NbTiCN (space group P3m1) was studied in revPBE, where its volume equals 11.0 Å³ per atom.
Within PET-OMAD-S (machine-learned potential), AlBNP (space group P3m1, #156) is found to have a bulk modulus of 166 GPa.
Within GGA-PBE, AlBN₂ (space group P3m1, #156) (+2.4% biaxial strain parallel to (101̄0), zero out-of-plane strain) is found to have an energy relative to the unstrained cell of 17.30 meV/atom and a mean in-plane stress, positive in tension of 13.37 GPa.
Within GGA-PBEsol, B₆P (boron subphosphide) (space group R3̄m, #166) (+2.4% biaxial strain parallel to (0001), zero out-of-plane strain) is found to have a mean electron mass of 0.37 electron masses.
Within r²SCAN, rock-salt tin monoarsenide (space group Fm3̄m, #225) (uniaxial strain ε = -1% along [001]) is found to have a resistivity at 300 K of 9.0 μΩ cm. When unstrained SnAs (Fm-3m) is measured, the resistivity is 50 μΩ cm (298 K).
Al2PAs (space group R3m) was studied in LDA, where its energy of formation equals -0.53 eV per atom.
Pt (space group Fm-3m) (at 10 GPa) was studied in LDA, where its volume equals 14.3 Å³ per atom. When Pt (Fm-3m) at ambient pressure is measured, the volume is 15.08 Å³/atom (diffraction).
ZrTaGe₂ (space group P4/mmm, #123) was studied in r²SCAN, where its volume equals 19.0 Å³ per atom.